Computed values

When orthorhombic gold tin germanide Au<sub>6</sub>SnGe (Pmm2) (-1.6% (001) biaxial strain) is calculated with PBEsol, the cell volume per atom is 17.7 Å3/atom.
We ran MACE-MPA-0 (machine-learned potential) on hexagonal CsSr<sub>2</sub>AsCl<sub>2</sub> (P-6m2) and found that its cell volume per atom is 35.4 Å3/atom.
We ran PET-OMat-S (machine-learned potential) on CrPd3Co2O6 (C2/m) (+1.5% biaxial strain in the (001) plane) and found that its cell volume per atom is 11.2 Å3/atom.
We ran revPBE on cubic Li-Mg-Au-Sn compound LiMgAuSn (F-43m) and found that its cell volume per atom is 19.2 Å3/atom. In the lab, it shows a volume of 16.89 Å³/atom (diffraction).
When tetragonal rhenium molybdenum oxide ReMoO<sub>6</sub> (P4/nmm) is calculated with PBE, the cell volume per atom is 13.8 Å3/atom.
We ran PBE on monoclinic GeSiN<sub>2</sub>O (P2<sub>1</sub>) (+1.5% (100) biaxial strain) and found that its cell volume per atom is 13.5 Å3/atom.
When Fe2PtNi2 (R-3m) is calculated with MACE-MPA-0 (machine-learned potential), the cell volume per atom is 12.7 Å3/atom.
When rhombohedral potassium niobium selenide KNbSe<sub>3</sub> (R3m) is calculated with PBEsol, the cell volume per atom is 26.5 Å3/atom.